rutile SnO2 (P42/mnm) / PBE / bulk modulus K: 154 GPa; vs observed: bulk modulus 212.3 GPa (rutile)
C1 Cs1 N1 Te1 (Pnma) / PBEsol / electron effective mass: 0.90 mₑ
Ag1 Ga1 O1 S1 (P3m1) / PBE / V/N: 17.5 Å³ per atom
Li2 Nb1 O6 Sb1 (R-3) / PBE / mass per unit volume: 4.981 g/cm³ / average nearest-neighbor distance: 1.984 Å / unit-cell parameter a: 5.197 Å / length of lattice vector c: 13.87 Å / average distance from the Sb site to its 6 nearest neighbors: 2.010 Å
Li1 O6 Sr3 V1 (R-3c) / r2SCAN / magnetization M: 0.00 Bohr magnetons per atom
N1 O2 Sb1 Sr1 (I4/mcm) / PBEsol / calculated band gap: 0.00 eV
Hf1 La2 O6 Pb1 (P4/mmm) / PBEsol / V/N: 15.1 Å³ per atom
CoFe (P21/m) / revPBE / density of electronic states g(E) within roughly 0.2 eV on either side of the Fermi level: 0.841 states/eV per atom / mean Fermi speed: 3.350 10⁵ m/s / electron spin polarization in an energy window around EF: -63.64 % / max. atomic spin moment ms: 2.589 μ_B; vs observed: CoFe (Pm-3m): ordered moment 2.9 μB (for Fe)
Pb2 Se1 Te1 (P4/mmm) / PBE / calculated minimum direct band gap: 0.240 eV; vs observed: PbSe0.5Te0.5 (alloy, Fm-3m): band gap 0.3 eV (300 K, optical gap)
Mg4Te3S (Cm) / r²SCAN+rVV10 / calculated band gap: 2.41 eV
Mo1 S7 Se1 W3 (P3m1), -1.5% uniaxial strain along [1-100] / HSE06@PBE / calculated minimum direct band gap: 2.100 eV
Fe1 Mn1 Pd6 (P4/mmm) / revTPSS / magnetization M: 1.13 Bohr magnetons per atom